DFT results

PBE gives the (010) surface of In2Ga3P5 (Cm) (6.0 Å film) an electron affinity of 4.72 eV. LDA predicts that the (010) surface of FeB4 (Pnnm) (10.5 Å film) (remark: doubtful) has a density of states within about 0.2 eV of the Fermi level of 0.251 states/eV per atom. AM05 predicts that 2H-WSSe has a calculated smallest direct gap of 1.711 eV. As measured, WSSe (alloy, P63/mmc) has an optical gap of 1.77 eV (1 layer, micro-photoluminescence peak). LDA predicts that ordered Zr₀.₅Ti₀.₅Br (P3m1) has a density of states within about 0.2 eV of the Fermi level of 0.607 states/eV per atom and a mean Fermi velocity of 1.835 10⁵ m/s.